{"compound": "HfSiC2", "space_group": "P3m1", "method": "OFR2", "V/N [Å³ per atom]": 13}
{"compound": "LiAgGa2S4", "space_group": "I-42m", "method": "DFT (PBEsol)", "V/N [Å³ per atom]": 20}
{"compound": "MgCd2Zn3Te6", "space_group": "P3m1", "method": "HISS+SOC", "V/N [Å³ per atom]": 31}
{"compound": "Ni3ZnAl2", "space_group": "P4/mmm", "method": "HISS", "V/N [Å³ per atom]": 12}
{"compound": "Gd2Si2O7", "space_group": "C2/m", "method": "rigid-ion Morse (force field)", "V/N [Å³ per atom]": 14, "observed": "Gd2Si2O7 (P-1): volume 12.29 Å³/atom (diffraction)"}
{"compound": "BaAl2Se4", "space_group": "Cccm", "method": "DFT (r2SCAN)", "V/N [Å³ per atom]": 29}
{"compound": "MgZnC2N4", "space_group": "R-3m", "system": "1:1 superlattice", "method": "DFT (PBEsol)", "V/N [Å³ per atom]": 11}
{"compound": "LiCu2BiS4", "space_group": "I-42m", "method": "DFT (r2SCAN)", "V/N [Å³ per atom]": 21}
{"compound": "Sr2CaSbCl3", "space_group": "P4/mmm", "method": "PBEsol+D3", "V/N [Å³ per atom]": 32}
{"compound": "HfSc3Ti4P4", "space_group": "I4mm", "method": "r2SCAN+SOC", "V/N [Å³ per atom]": 16}
{"compound": "Hg5S4Te", "space_group": "R3m", "method": "DFT (r2SCAN)", "V/N [Å³ per atom]": 28}
{"compound": "In2AlPSb2", "space_group": "P1", "method": "SCAN+rVV10", "V/N [Å³ per atom]": 29}
{"compound": "K2ZrO3", "space_group": "Cmmm", "method": "DFT (PBEsol)", "V/N [Å³ per atom]": 16, "observed": "K2ZrO3 (Pnma): volume 18.20 Å³/atom (diffraction)"}
{"compound": "MgSnO3", "space_group": "Cmcm", "method": "r2SCAN-L", "V/N [Å³ per atom]": 11}
{"compound": "SnSi2CGe2", "space_group": "I-4m2", "method": "DFT-LDA", "V/N [Å³ per atom]": 19}
{"compound": "InBiSe2", "space_group": "R3m", "method": "AM05+U", "V/N [Å³ per atom]": 29}